## Ta2O5 (C2/m), -2.25% biaxial strain in the (010) plane
r²SCAN results
calculated lowest direct bandgap: 3.712 eV
measured: unstrained Ta2O5 (Amm2): band gap 4.0 eV (powder, diffuse reflectance)

## Ni2Mo3O8 (P63mc)
SOGGA results
remark: doubtful: a label or description may not fit the structure that was computed
near-Fermi-level density of states (DOS, window half-width ≈ 0.4 eV): 0.408 states/eV per atom
DOS spin polarization near EF: -40.65 %
largest on-site spin moment: 1.475 μB
measured: ordered moment 1.47 μB (hexagonal, polar honeycomb M2Mo3O8 type, single crystal, for Ni, 2 K, single-crystal neutron diffraction)